the Mn4TiV5 (1 0 1) surface (P4/mmm) (thickness t = 11.2 Å) was studied in r2SCAN, where its electron work function equals 4.1 eV. PbSnO3 (lead metastannate) (P4mm) was studied in TPSS, where its volume equals 14 Å³ per atom. In the lab, PbSnO3 (Fd-3m) shows a volume of 15.39 Å³/atom (diffraction). Within HSE06, Ga at the Al position in AlMgZr6 (P4/mmm) (1 of 4 replaced) is found to have a DOS near EF (about ±0.4 eV) of 0.718 states/eV per atom. Within PET-OMat-S (machine-learned potential), C3LuSc3 (Cc) is found to have a VRH shear modulus G of 46.59 GPa, an isotropic Young's modulus in the Voigt–Reuss–Hill (VRH) scheme of 119.0 GPa, a highest phonon frequency at q = 0 for the cell used in the calculation of 581.5 1/cm, a formation energy referenced to the I-43d phases of Sc4C3 and Lu4C3 of 9.056 meV per atom, a Poisson's ratio (Voigt–Reuss–Hill average) of 0.277 and a longitudinal wave velocity of the polycrystalline aggregate of 5.116 km s⁻¹. the AuCa4Pt (0 0 1) surface (C2/c) (thickness t = 10.9 Å) was studied in HSE06, where its electron work function equals 2.9 eV. The (010) surface of Cu2V2O7 (Fdd2) (10.2 Å film) was studied in r2SCAN (remark: not the ground state), where its γ_surf equals 0.5 J/m^2. Within HSE06, Mo4NbW2 (I4mm) is found to have a DOS near EF (about ±0.2 eV) of 0.311 states/eV per atom. FeIr4Rh3 (C2/m) was studied in r2SCAN, where its minimum distance between any two atoms equals 2.651 Å. Within r2SCAN, Hf3Ta3V2Zr (R3) is found to have a formation energy per atom of 0.1 eV per atom. Within MACE-MPA-0 (machine-learned potential), VMo4Sn (Cmmm) is found to have a bulk modulus of 198 GPa. A (001)-cut slab of GeMn4S8 (slab thickness of about 14 Å, surface indexed in the ordered cell) was studied in PBEsol, where its lattice parameter a equals 6.573 Å, its mean distance to the closest neighbouring atom equals 2.212 Å and its out-of-plane distance between the outermost atoms equals 11.93 Å. Within r2SCAN, neutral antisite Ga on the P sublattice (site 3 of 3) in AsGa8P6Sb (Amm2) (vs. pure elements, 32 atoms/cell) is found to have a defect formation energy of 2.2 eV. Within r2SCAN, a (100)-cut slab of Ge2LaPtRh (slab thickness of about 8 Å, indexed in the ordered cell, Pt atoms nearest the surface replaced with Ru) is found to have an electron work function of 3.8 eV. Within r2SCAN, a (1 1 0) slab of BiO2 (bismuth dioxide) (C2/c) (thickness t = 10.7 Å) is found to have a γ_surf of 1.0 J/m^2. Within r²SCAN+D3(BJ)-ATM, the CdCl6CsTl (11-20) surface (P312) (thickness t = 6.8 Å) is found to have a γ_surf of 0.2 J/m^2. Within SCAN+rVV10, a neutral Te vacancy (3-fold site) in AlCr4Te8 (F-43m) (vs. pure elements, 26 atoms/cell) (remark: doubtful: it includes the strain energy of another functional's geometry) is found to have a defect formation energy of 1.7 eV. Sb substituting for W in WMo2Se2Te4 (P-6m2) (1 in 4) was studied in optB88-vdW (remark: doubtful: it includes the strain energy of another functional's geometry), where its substitutional energy equals 2.8 eV. Within PBEsol, a neutral Cr vacancy in Mo4Cr3 (P6/mmm) (28-atom cell, Cr-rich) is found to have a defect formation energy of 2.7 eV. A (001)-cut slab of BaMgS2 (slab thickness of about 9 Å, indexed in the ordered cell, Ba atoms nearest the surface replaced with Pb) was studied in WC, where its IP equals 5.4 eV. Within vdW-DF-cx, Au4Co3CuIn4 (P2/m) (remark: doubtful: it includes the strain energy of another functional's geometry) is found to have a formation energy referenced to the Imma phases of CuAuIn and CoAuIn of -5.252 meV per atom. the NiPtRhW (1 0 0) surface (I-4m2) (thickness t = 7.6 Å) was studied in PBEsol, where its γ_surf equals 3.1 J/m^2. Within HSE06, the (10-11) surface of IrCo (P-3m1) (6.6 Å film) is found to have a DOS near EF (about ±0.2 eV) of 0.480 states/eV per atom, a spin polarization near EF of 0.50 % and a largest local magnetic moment (spin contribution) of 2.245 μ_B. the Cl6RbV (0 1 0) surface (C2/m) (thickness t = 13.8 Å) was studied in HSE06, where its IP equals 8.1 eV. Within r2SCAN, the CaGe6Ni4 (0 0 1) surface (I-42m) (thickness t = 8.7 Å) is found to have a γ_surf of 0.7 J/m^2. Neutral antisite Sr on the In sublattice (site 1 of 5) in In6IrSr (Pmma) (vs. pure elements, 32 atoms/cell) was studied in r²SCAN+SOC (remark: doubtful: it includes the strain energy of another functional's geometry), where its defect formation energy equals 0.8 eV. Within r2SCAN, an isolated sheet of SrS2O6 (strontium dithionate) (R3) (3 monolayers) is found to have an IP of 8.3 eV. Within EAM (force field), the Mg4Zr5 (1 0 0) surface (I4/mmm) (thickness t = 18.8 Å) is found to have a γ_surf of 1.4 J/m^2. the Ag2InY3 (1 1 0) surface (P4/mmm) (thickness t = 5.1 Å) was studied in PBEsol, where its electron work function equals 3.4 eV. Within r2SCAN, Se3TeTiZr (Pm) is found to have a DOS near EF (about ±0.4 eV) of 0.293 states/eV per atom. AsIn6N2PSb2 (Cm) was studied in SCAN+rVV10, where its DOS near EF (about ±0.4 eV) equals 0.172 states/eV per atom. Within r²SCAN+D3(BJ)-ATM, the CaIr2O6 (10-11) surface (P-31m) (thickness t = 13.2 Å) (remark: doubtful) is found to have a magnetic moment per atom of 0.2 μB per atom. A neutral Cs vacancy in Cs2Cu3F12Sn (R-3m) (36 atoms/cell) was studied in PBEsol (remark: not the ground state; doubtful: the cell isn't fully relaxed), where its computed maximum gap around the Fermi energy equals 1.665 eV and its computed HOMO-LUMO gap equals 0.000 eV.